r²SCAN predicts that MgAl (Cmcm, orthorhombic) has a density of states within about 0.2 eV of the Fermi energy of 0.403 states/eV per atom, a direction-averaged ωp of 8.747 eV and a product of resistivity and electron mean free path, averaged over directions of 8.383 10⁻¹⁶ Ω m².
SOGGA predicts that β-ZrSi has an atomic volume of 17.1 Å³ per atom. When ZrSi (Cmcm) is measured, the volume is 17.49 Å³/atom (diffraction).
r²SCAN gives Zr6N2O (P-31m) a 300 K lattice-scattering resistivity in the basal plane of 93.64 μΩ-cm, a phonon resistivity ρph parallel to c at room temperature of 52.98 μΩ-cm, a λep of 0.710 and an electronic mean free path ℓ at room temperature of 2.458 nm.
WC predicts that InAuZrCl6 (P3m1, trigonal) (remark: doubtful: it includes the strain energy of another functional's geometry) has a ΔH_mix relative to In2ZrCl6 (P-3m1) and Au2ZrCl6 (P-3m1) of -1.513 meV per atom.